{"compound": "ZnHgMg2Sb4", "space_group": "P21", "method": "hybrid DFT (HSE06)", "calculated direct gap Eg^dir [eV]": 0.67}
{"compound": "CsLuGeO4", "space_group": "Pna21", "method": "r²SCANh", "calculated direct gap Eg^dir [eV]": 5.07, "crystallographic density Dx [g/cc]": 5.09, "energy above the convex hull of competing phases [meV atom⁻¹]": 73}
{"compound": "ZnInPS", "space_group": "R3m", "method": "hybrid DFT (HSE06)", "calculated direct gap Eg^dir [eV]": 1.72}
{"compound": "brannerite-type V2ZnO6", "space_group": "C2/m", "measured": "smallest direct gap 2.6 eV (powder, diffuse reflectance)", "method": "r²SCAN+U", "calculated direct gap Eg^dir [eV]": 2.67}
{"compound": "SnGa4GeTe2", "space_group": "I-42m", "method": "hybrid DFT (HSE06)", "calculated direct gap Eg^dir [eV]": 0.84}
{"compound": "SiF2", "space_group": "Cmcm", "method": "hybrid DFT (HSE06)", "calculated direct gap Eg^dir [eV]": 3.06, "crystallographic density Dx [g/cc]": 1.88, "energy above the convex hull of competing phases [meV atom⁻¹]": 201}
{"compound": "Bi2ZrO4F2", "space_group": "Aea2", "method": "hybrid DFT (HSE06)", "calculated direct gap Eg^dir [eV]": 4.13, "crystallographic density Dx [g/cc]": 7.20, "energy above the convex hull of competing phases [meV atom⁻¹]": 100}
{"compound": "Be2Si2AsP3", "space_group": "C2", "method": "hybrid DFT (HSE06)", "calculated direct gap Eg^dir [eV]": 1.76, "crystallographic density Dx [g/cc]": 2.94, "energy above the convex hull of competing phases [meV atom⁻¹]": 5}
{"compound": "Bi3LuSr3", "space_group": "R3c", "method": "hybrid DFT (HSE06)", "calculated direct gap Eg^dir [eV]": 1.09}
{"compound": "stannite-type ZnAg2GeS4", "measured": "band gap 2.5 eV (tetragonal)", "method": "hybrid DFT (HSE06)", "calculated direct gap Eg^dir [eV]": 1.72}
{"compound": "Cr2Y2O7", "space_group": "I41/a", "method": "r²SCAN+U", "calculated direct gap Eg^dir [eV]": 0.62, "calculated band gap including spin-orbit coupling [eV]": 0.44}
{"compound": "LiKTe", "space_group": "P4/nmm", "method": "hybrid DFT (HSE06)", "calculated direct gap Eg^dir [eV]": 3.28, "calculated band gap including spin-orbit coupling [eV]": 3.00, "crystallographic density Dx [g/cc]": 3.21, "energy above the convex hull of competing phases [meV atom⁻¹]": -49}
{"compound": "CdCN2", "space_group": "P63/mmc", "method": "hybrid DFT (HSE06)", "calculated direct gap Eg^dir [eV]": 3.41, "calculated band gap including spin-orbit coupling [eV]": 3.38}
{"compound": "In4TeSe2", "space_group": "Pnnm", "method": "hybrid DFT (HSE06)", "calculated direct gap Eg^dir [eV]": 0.10}
{"compound": "RbCdCl3", "space_group": "Pnma", "method": "hybrid DFT (HSE06)", "calculated direct gap Eg^dir [eV]": 5.23}
{"compound": "AlTeI", "space_group": "Pnma", "method": "hybrid DFT (HSE06)", "calculated direct gap Eg^dir [eV]": 2.32}
{"compound": "ZnInSbTe", "space_group": "Pca21", "method": "hybrid DFT (HSE06)", "calculated direct gap Eg^dir [eV]": 1.14}
{"compound": "CuNi4Ti4ScGe5", "space_group": "R3m", "method": "hybrid DFT (HSE06)", "calculated direct gap Eg^dir [eV]": 1.37, "crystallographic density Dx [g/cc]": 6.55, "energy above the convex hull of competing phases [meV atom⁻¹]": 42}
{"compound": "CuAu-ordered AlGaN2", "space_group": "P-4m2", "method": "DFT (r2SCAN)", "calculated direct gap Eg^dir [eV]": 3.36}
{"compound": "NbAl2LiN4", "space_group": "P21", "method": "hybrid DFT (HSE06)", "calculated direct gap Eg^dir [eV]": 3.46}
{"compound": "CaGe3Se4", "space_group": "Cc", "method": "B3LYP", "calculated direct gap Eg^dir [eV]": 2.26, "calculated band gap including spin-orbit coupling [eV]": 2.24, "crystallographic density Dx [g/cc]": 4.24, "energy above the convex hull of competing phases [meV atom⁻¹]": 24}
{"compound": "Al2AuCuTe4", "space_group": "I-4", "method": "HSE06+D3", "calculated direct gap Eg^dir [eV]": 2.01, "crystallographic density Dx [g/cc]": 6.25, "energy above the convex hull of competing phases [meV atom⁻¹]": 14}
{"compound": "HgSe", "space_group": "Pnma", "measured": "HgSe (F-43m): band gap 0.0 eV (zero-gap material); HgSe (sphalerite, F-43m): density 8.25 g/cm³", "method": "HSE06+D3", "calculated direct gap Eg^dir [eV]": 2.02, "crystallographic density Dx [g/cc]": 9.00, "energy above the convex hull of competing phases [meV atom⁻¹]": 46}
{"compound": "SnS2", "space_group": "R-3m", "measured": "SnS2 (CdI2 type, P-3m1): smallest direct gap 2.88 eV (single crystal, forbidden direct transitions, optical absorption); SnS2 (hexagonal, P-3m1): density 4.5 g/cm³", "method": "HSE06+D3", "calculated direct gap Eg^dir [eV]": 2.52, "crystallographic density Dx [g/cc]": 4.65, "energy above the convex hull of competing phases [meV atom⁻¹]": -81}